Benchmark for C6H3B3F9K3 (P-1)

### Volume
| source | value | notes |
|---|---|---|
| r2SCAN+rVV10 | 12.61 Å³/atom | calculated |
| measured | 13.35 Å³/atom | 173 K, diffraction |